First-principles data

Formula & Space group & System & Method & Remark & Result & measured \\
\hline
(1 0 0)-oriented InGa3 surface & I4/mmm, no. 139 & 4.1 Å film & DFT-PBEsol & doubtful & work function φ 4.12 eV & - \\
B1 BaO & - & - & rigid-ion Morse (force field) & - & bulk modulus 57 GPa & bulk modulus = 72 GPa (powder) \\